With SevenNet-0 (machine-learned potential), we obtain for rutile-type IrO$_2$ a cell volume per atom of 11.0 Å³ per atom. In experiments on IrO2 (P42/mnm), the volume is 10.68 Å³/atom (diffraction).
Calculations on Cd$_2$AgIn [F$\bar{4}$3m] with vdW-DF-C09 yield a softest optical mode frequency at q = 0 (negative if unstable) of 91.72 cm⁻¹.
Calculations on OsFeSb$_3$As [Pm] (uniaxial strain ε = -1.5% along [010]) with r²SCAN (remark: doubtful) yield a D(E) averaged from about 0.2 eV below to about 0.2 eV above E$_F$ of 0.071 states/eV per atom.
With SCAN, we obtain for rock-salt AgCl a cell volume per atom of 21.0 Å³ per atom. When it is measured, the volume is 21.33 Å³/atom (diffraction).